Computed values

| formula | space group | case | method | V/N [Å³ per atom] | lab value |
|---|---|---|---|---|---|
| trigonal Ge$_2$Si | P-3m1, trigonal | - | GFN1-xTB (tight binding) | 23 | - |
| rhombohedral CsYIn$_2$Cl$_6$ | R3, rhombohedral | - | r²SCAN | 36 | - |
| orthorhombic InGa$_2$AlAs$_4$ | Amm2, orthorhombic | - | r²SCAN | 24 | - |
| rhombohedral In$_5$Al$_2$As$_5$P$_2$ | R3m, rhombohedral | - | GGA-PBEsol | 26 | - |
| orthorhombic Rh$_5$Ge$_3$ | Cmmm, orthorhombic | - | PET-OMat-S (machine-learned potential) | 14 | - |
| tetragonal CaMgGe | P4/nmm, tetragonal | - | r2SCAN+SOC | 24 | - |
| SnSiGe2 | P3m1 | +1% biaxial strain in the (0001) plane | GFN1-xTB (tight binding) | 26 | - |
| tetragonal YZn$_5$Sb | P4/mmm, tetragonal | - | HSE | 21 | - |
| tetragonal Sc$_3$Au$_2$Zn | P4/mmm, tetragonal | - | AM05 | 19 | - |
| rhombohedral Pb$_3$SnS$_4$ | R-3m, rhombohedral | +2.4% (0001) biaxial strain | LDA | 25 | - |
| tetragonal LuNiSiN | P4/nmm, tetragonal | - | SevenNet-l3i5 (machine-learned potential) | 14 | - |
| scheelite-type yttrium orthovanadate | I4$_1$/a, tetragonal | - | PBE0-1/3+SOC | 12 | YVO4 (I41/amd): volume 13.28 Å³/atom (diffraction) |
| Hf4AlPC2 | P-6m2 | - | GGA-PBEsol | 16 | - |
| hexagonal ordered Hf$_2$Se$_{0.5}$S$_{0.5}$ | P-6m2, hexagonal | - | PET-MAD-S 1.6 (machine-learned potential) | 20 | - |
| tetragonal Na$_2$NiBr$_5$ | I4mm, tetragonal | - | GGA-PBEsol | 27 | - |
| tetragonal SrAg$_2$GeSi | I4mm, tetragonal | - | GGA-PBEsol | 20 | - |